Q: What does r²SCAN give for intermetallic Li$_{2}$PdCd in Fm$\bar{3}$m?
A: The calculated density is 6.47 g/cm³, the decomposition energy (negative if stable) is 36 meV atom⁻¹, the cohesive energy of the solid is 2.44 eV/atom and the DOS at the Fermi level is 0.31 per eV per atom.

Task: estimate the r²SCAN result for Ni$_{2}$CoO$_{4}$ (nickel cobalt oxide) in Cmmm.
Answer: calculated density 6.03 g/cm³, decomposition energy (negative if stable) 87 meV atom⁻¹, cohesive energy of the solid 4.78 eV/atom and DOS at the Fermi level 0.42 per eV per atom

Q: What does r²SCAN give for quaternary Heusler MnCoNiSn in F-43m?
A: The magnetic moment is 1.49 Bohr magnetons per atom.
As measured, it has a saturation moment per atom of 1.2 μB (5 K, magnetisation isotherm to 50 kOe).

Task: estimate the r²SCAN result for KGaSnO$_{4}$ (potassium gallium tin oxide) in C2/m.
Answer: computed band gap E$_{g}$ 3.59 eV

Q: What does phonons alone in PBEsol, at 300 K give for Sc$_{2}$ON in P4/mmm?
A: The electron λ$_{mfp}$(300 K) is 10.4 nm.

Task: estimate the linear response in PBEsol result for Ti3O in P6322.
Answer: electron-phonon interaction constant λ 0.57

Q: What does HSE give for NaOH in Pbcm?
A: The computed band gap E$_{g}$ is 5.29 eV.

Task: estimate the r²SCAN result for CaLaTc4Si4 in Cmmm.
Answer: volume 17.9 Å³ per atom